Calculated properties

r²SCAN predicts that K3SF (Pm-3m) has a bulk modulus K of 28 GPa.

r²SCAN predicts that Y4Hf3Zr3O18 (Cm) (at 7.5 GPa) (remark: doubtful) has a m_h* (harmonic average over directions) of 1.297 m0.

PET-MAD-S 1.6 (machine-learned potential) predicts that Pb5SiC4 (R3m) (remark: doubtful: it includes the strain energy of another functional's geometry) has a formation energy of 0.83 eV per atom.

AM05 gives RuMo2SiN2 (P4mm) (remark: doubtful: it includes the strain energy of another functional's geometry) a formation energy of -0.29 eV per atom.

PET-OMat-S (machine-learned potential) predicts that CoIn6 (P4/mmm) (under uniaxial strain of -1% in the [100] direction) has a strain-induced change in total energy of 0.243 meV atom⁻¹ and an applied uniaxial stress (σ > 0 for tension) of -0.350 GPa.

r²SCAN gives Nb3AlN2 (P63/mmc) (-3% biaxial strain in the (0001) plane) an average volume per atom of 12.9 Å³/atom.

PBEsol+U predicts that zinc orthogermanate (I-42d) has a calculated energy gap of 2.52 eV. Experiment gives Zn2GeO4 (R-3) a band gap of 4.68 eV.

vdW-DF2 gives Cr3MnSe8 (R-3m) (biaxial ε_∥ = -4.5%, (0001) plane) a density of states within about 0.4 eV of the Fermi energy of 0.533 states/eV per atom, a spin polarization near E_F of 63.33 % and a highest spin moment of any atom of 2.839 μB.

r²SCAN gives Mg5ZnSe3Te3 (P3m1) a conduction-band effective mass of 0.20 m0.

HSE06+D3 predicts that C16H11N3 (P-1) (under 4 GPa) has a cell length a of 8.022 Å, a cell length b of 8.108 Å, a c lattice constant of 8.464 Å, a ρ of 1.677 g/cm3, a mean nearest-neighbor separation of 1.155 Å and a shortest H–neighbor distance in the first coordination shell of 1.073 Å.

PET-OMAD-S (machine-learned potential) gives bcc strontium (biaxial ε_∥ = -0.75%, (111) plane) a strain-induced change in total energy of 0.546 meV atom⁻¹ and an average in-plane stress (tensile positive) of -0.234 GPa.

LDA gives Sc2CoPb (P4/mmm) an average volume per atom of 18.5 Å³/atom.

SOGGA predicts that InGeSb (R3m) has a density of states within about 0.2 eV of the Fermi energy of 0.418 states/eV per atom.

PET-MAD-S 1.6 (machine-learned potential) predicts that Y10CdAg (Cmmm) has an average volume per atom of 30.6 Å³/atom.

HSE06 predicts that Mg4Zn3CdSe8 (C2) has a shortest Se–neighbor distance in the first coordination shell of 2.466 Å and a distance from Se to its farthest first-shell neighbor of 2.637 Å.

PBEsol gives iron monosilicide (P21/c) an average volume per atom of 10.7 Å³/atom.

LDA gives D03 Ni3Sn (under 4 GPa) a calculated energy gap of 0.00 eV. Experimentally, Ni3Sn (P63/mmc) at ambient pressure has a band gap of 0 eV (a metal, no gap).

PET-MAD-S 1.6 (machine-learned potential) predicts that Ba2LaNbO6 (C2/m) (under uniaxial strain of -3% in the [010] direction) has an average volume per atom of 15.9 Å³/atom. In the lab, unstrained Ba2LaNbO6 (C2/m) shows a volume of 15.61 Å³/atom (300 K, diffraction).

r2SCAN+rVV10 predicts that AsS (C2/c) (at 6 GPa) has a calculated minimum direct energy gap of 1.441 eV.

HSE06+D3 predicts that C4Cl3CoO4Sn (R3) has a calculated energy gap of 4.46 eV.

r²SCAN gives Y7Ni2TeSe (Imm2) (under uniaxial strain of -0.5% in the [001] direction) a cell length a of 3.865 Å, a cell length b of 15.39 Å, a c lattice constant of 9.462 Å, a ρ of 5.585 g/cm3, a mean nearest-neighbor separation of 2.898 Å and a shortest Se–neighbor distance in the first coordination shell of 3.015 Å.

PET-OMat-S (machine-learned potential) predicts that CuCoSnS4 (Imma) has a lowest q = 0 optical phonon frequency ν_opt (minus sign if imaginary) of 77.07 cm-1.

SCAN predicts that Ba3TaTi2O9 (P-3m1) (remark: doubtful: it includes the strain energy of another functional's geometry) has a formation energy of -3.44 eV per atom.

PBEsol gives RbNa2Cu3P2 (R-3m) an average volume per atom of 19.9 Å³/atom.